calcite-type InBO₃ (space group R-3c) | hybrid DFT (HSE06) | calculated band-gap energy: 4.8 eV [lab value: band gap = 5.4 eV (powder)]
FeCo5 (space group P-3m1) | DFT (r2SCAN) | Wulff-shape surface energy Σγ_hkl A_hkl/ΣA_hkl: 2.59 J m⁻² | equilibrium morphology flatness: 1.001 | elongation of the equilibrium crystal shape: 1 | equilibrium morphology sphericity: 0.96 | E_form (5 nm NP): 0.160 eV per atom
Cu₇Zn₄Sn (space group P-1) | DFT (r2SCAN) | magnetization M: 0.0 μ_B/atom
ThGeO₄ (space group I4₁/a) | an optimally tuned hybrid (PBE-based) | optimally tuned αSR: 27.4 % | Wannier spread Ω of the orbital used for tuning: 1.03 Å²
bcc Fe (space group Im-3m), interstitial He | DFT (r2SCAN) | binding energy (BE) of one additional He atom: -4.09 eV | V(host + one He atom) − V(host): 5.5 Å3 | net spin moment change of the simulation cell after inserting one helium atom: 0.67 μ_B
CuIn₃Sb₂Te₂ (space group Cm) | hybrid DFT (HSE06) | calculated minimum direct energy gap: 0.45 eV | calculated band gap in the presence of spin-orbit coupling: 0.23 eV
Mn13Fe3 (space group Amm2), (100) surface | DFT (r2SCAN) | specific surface energy: 1.7 J m⁻²
wurtzite InN (space group P63mc), interstitial Na | DFT (r2SCAN) | binding energy (BE) of one additional Na atom: -1.40 eV | insertion voltage for a single Na atom: -1.40 V | V(host + one Na atom) − V(host): 12.8 Å3 | net spin moment change of the simulation cell after inserting one sodium atom: 0.00 μ_B
Al₁₅Si₈SbSe₈ (space group C2) | r2SCANh | formation energy from the elements: -0.3 eV per atom
Al₂GeSe(102) surface (space group I-42d) | r2SCAN+rVV10 | specific surface energy: 0.9 J m⁻²
monoclinic GaTe, Clᵢ defect | r2SCAN+rVV10, against HSE06's band edges | defect donor level below the conduction band edge: 0.86 eV | acceptor charge transition level referenced to the VBM: 0.82 eV | ionization energy of the deepest defect level, measured from the nearer band edge: 0.82 eV
CuNbO₃ (space group Cmcm) | HSE06 with spin-orbit coupling where it matters, over all directions | electron effective mass m*: 0.53 m_0
Ta₂Nb₃Mo₂(10-14) surface (space group R-3m) | DFT (r2SCAN) | work function: 4.0 eV
Y11ScIn12S36 (space group Pm) | HSE06+D3 | magnetization M: 0.0 μ_B/atom
CoPt₇N₁₆ (space group R-3) | DFT (r2SCAN) | atomic volume: 9 Å³ per atom
TiWRe₂ (space group Fm-3m) | DFT (r2SCAN) | formation energy from the elements: -0.4 eV per atom
Nb₂Sb₄O₁₅ (space group P2₁) | an optimally tuned hybrid (PBE-based, with a spin-orbit correction) | calculated direct–fundamental bandgap difference (optimally tuned hybrid functional): 0.00 eV
K₂PdC₂(11-20) surface (space group P-3m1) | DFT (r2SCAN) | specific surface energy: 0.4 J m⁻²
CaCeReH₆ (space group F-43m) | hybrid DFT (HSE06) | formation energy from the elements: -0.6 eV per atom
MgCoNi (space group Imma) | DFT (r2SCAN) | mass per unit volume: 5.96 g/cm^3 | E_compound − E_competing phases: 31 meV per atom | crystal binding energy relative to isolated atoms: 3.76 eV per atom | density of states at the Fermi level: 0.52 per eV per atom
Ac₂BiO₂(105) surface (space group I4/mmm) | DFT (r2SCAN) | work function: 3.1 eV
Er₂Ni₁₂Ge₇ (space group P-6) | DFT (r2SCAN) | mass per unit volume: 9.16 g/cm^3 | E_compound − E_competing phases: 9 meV per atom | density of states at the Fermi level: 0.44 per eV per atom
GdTa₃O₉(011) surface (space group Pnma) | DFT (r2SCAN) | specific surface energy: 1.3 J m⁻²
AgGaTeS (space group Cc), Li_Ga defect | r2SCAN+rVV10, against HSE06's band edges | acceptor charge transition level referenced to the VBM: 0.06 eV | ionization energy of the deepest defect level, measured from the nearer band edge: 0.79 eV